Computed values

With r2SCAN, we obtain for Nd3S4 (I-43d) a V/N of 22.6 Å^3/atom. In experiments on it, the volume is 22.13 Å³/atom (diffraction).

Calculations on Bi$_5$CuS$_8$ (C2) with r²SCAN+rVV10 yield a mass density of 6.69 g cm⁻³, a ΔE vs. competing phases of 10 meV atom⁻¹ and a cohesive energy E$_c$ of 3.38 eV atom⁻¹.